Simulation summary

When GaHg3Sr (I4mm) is calculated with DFT-r2SCAN, the atomic volume is 25.6 Å³/atom.
When Al4N2PAs (Cm) is calculated with DFT-r2SCAN, the atomic volume is 15.4 Å³/atom.
We ran DFT-PBEsol on ordered Cd0.4Zn0.6Se (I-4m2) ((001)-plane biaxial strain: +1.2%) and found that its atomic volume is 24.7 Å³/atom.
We ran DFT-PBEsol on IrCo5Ni (Cmmm) and found that its atomic volume is 11.0 Å³/atom.
We ran DFT-PBEsol on ZrO2 (Pca21) and found that its atomic volume is 11.2 Å³/atom. Measurements on ZrO2 (Pca21) find a volume of 11.28 Å³/atom (diffraction).
We ran DFT-r2SCAN on BiS2 (C2/m) (at 1 GPa) and found that its atomic volume is 24.1 Å³/atom.
When ordered Cd0.4Mg0.6Te (I-4m2) is calculated with DFT-PBEsol, the atomic volume is 33.7 Å³/atom.
We ran MS-B86bl on Sc2NbSb (P4/mmm) and found that its atomic volume is 21.3 Å³/atom.